DFT results

orthorhombic InGa₅Al₂P₂As₆ (Fmm2) was studied in r²SCAN, where its average volume per atom equals 22.8 Å^3/atom. TeOI2 (Pmmn) was studied in r2SCAN+D3(BJ), where its harmonic mean of the directional hole effective masses equals 0.927 m_e, its shear modulus (VRH average) equals 8.93 GPa, its E_Hill equals 22.37 GPa and its Poisson's ratio (Voigt–Reuss–Hill average) equals 0.252. monoclinic Ca₄Ni₄Al (C2/m) was studied in MACE-MPA-0 (machine-learned potential), where its formation energy per atom equals -0.26 eV/atom. Within WC, LaSH (P-6m2) (at 6 GPa) is found to have an electron band mass of 0.36 m_e. monoclinic Ge₆Se₅Te (C2/m) was studied in GGA-PBEsol, where its average volume per atom equals 22.1 Å^3/atom. monoclinic Rh₃ReAs₄ (Pm) was studied in GGA-PBEsol, where its θD from the mean sound velocity equals 329.4 K. rhombohedral Y₂ScInO₆ (R3̄) was studied in SevenNet-l3i5+D3(BJ) (machine-learned potential), where its shear modulus (VRH average) equals 60.79 GPa, its E_Hill equals 156.8 GPa, its elastic stiffness coefficient c11 equals 268.7 GPa, its elastic stiffness coefficient c12 equals 121.2 GPa, its elastic stiffness coefficient c13 equals 67.75 GPa and its elastic stiffness coefficient c33 equals 143.5 GPa. tetragonal ZrTiNi₂Si₂ (P4̄m2) was studied in N12, where its θD from the mean sound velocity equals 523.0 K. Within PET-MAD-S 1.6+D3(BJ) (machine-learned potential), orthorhombic carbon diselenide (Pnma) is found to have an average volume per atom of 29.2 Å^3/atom. Within GGA-PBEsol, BaMnOsO6 (P-31m) is found to have a formation energy per atom of -1.73 eV/atom. monoclinic Ba₂Ir₂Al₇Tl (P2/m) was studied in HSE, where its theoretical electronic band gap equals 0.00 eV. Within LDA, monoclinic Fe₂Pd₆CuAg (Cm) is found to have a N(E) within ~0.2 eV of EF of 0.687 states/eV per atom, a spin polarisation in the vicinity of the Fermi level of -46.91 % and a highest spin moment of any atom of 3.070 μ_B. Within rVV10, triclinic C₂H₈Cl₂N₄Se₂Zn (P1̄) is found to have a formation energy per atom of -0.38 eV/atom. tetragonal CoPtSi (P4/nmm) was studied in PET-OMat-S (machine-learned potential), where its elastic stiffness coefficient c44 equals 40.24 GPa, its Poisson's ratio (Voigt–Reuss–Hill average) equals 0.363, its aggregate compressional wave velocity VP equals 4.927 km s⁻¹, its polycrystalline shear wave velocity equals 2.284 km s⁻¹ and its θD from the mean sound velocity equals 326.6 K. orthorhombic GePb₅C₅Sn (Pmm2) was studied in r2SCAN+rVV10, where its N(E) within ~0.4 eV of EF equals 0.157 states/eV per atom. monoclinic C₆F₄I₂ (P2₁/c) (-2% biaxial strain in the (001) plane) was studied in PET-MAD-S 1.6+D3(BJ) (machine-learned potential), where its average volume per atom equals 17.8 Å^3/atom. When unstrained C6F4I2 (P21/c) is measured, the volume is 17.39 Å³/atom (180 K, diffraction).